DFT results

compound, space group, system, theory, remark, result, observed
Cr3ZnFe8O16, "P-4m2, tetragonal", -, PBE+U, -, a-axis length 6.223 angstrom; unit cell dimension c 8.164 angstrom, -
AgInSn, "Amm2, orthorhombic", -, PET-OMat-S (machine-learned potential), doubtful: it relaxed to a cell whose proportions differ from the given one's by over 8%, lowest optical phonon frequency at Γ (imaginary shown as negative) 41.55 cm⁻¹, -
ordered Zr0.25Ti0.75O2, "C2/m, monoclinic", "under biaxial strain of +2% in the (001) plane, other dimensions fixed", rigid-ion Morse (force field), -, energy difference ΔE with respect to the unstrained lattice 14.26 meV atom⁻¹; ⟨σ∥⟩ (tension positive) 9.906 GPa, -
In2AlSbAs2, I-4m2, "-3% biaxial strain in the (001) plane, other dimensions held", PBE0, -, calculated lowest direct bandgap 1.310 eV, -
TaPtS4, "P2/m, monoclinic", -, r²SCAN+rVV10, -, calculated E_gap 0.00 eV, -
Zr4Al2CN, P-3m1, -, rev-vdW-DF2, doubtful: it includes the strain energy of another functional's geometry, heat of formation -0.97 eV/atom, -
Ta3Al, "Pm-3n, cubic", lattice fixed to that of W3Al, PBEsol, without LO-TO splitting, highest optical phonon frequency at Γ 356 cm⁻¹, -
RuCoPdSi6, P3m1, -, r2SCAN, doubtful: it includes the strain energy of another functional's geometry, heat of formation -0.29 eV/atom, -
GaB5N4P2, "Cm, monoclinic", -, rev-vdW-DF2, doubtful, directional harmonic mean hole mass ⟨1/mh*⟩⁻¹ 0.455 m₀, -
BiSbSe2Te, "R3m, rhombohedral", -, GW (G0W0 from PBEsol), doubtful: the gap is so narrow that the bands may be crossed or inverted, calculated E_gap 0.07 eV, "BiSbSe2Te (phase not stated): band gap = 0.3 eV (single crystal, approximate, bulk gap of topological insulator)"
ZnO, -, under uniaxial strain of -1% in the [1-100] direction, PW91, without LO-TO splitting, highest optical phonon frequency at Γ 543 cm⁻¹, "ZnO (P63mc): highest zone-centre phonon = 552 cm⁻¹ (the silent B1 mode, at 10 K, by inelastic neutron scattering, on a single crystal)"
GaB3N2P2, "Cm, monoclinic", -, PBE+D3(BJ), -, atomic volume 12.0 Å³/atom, -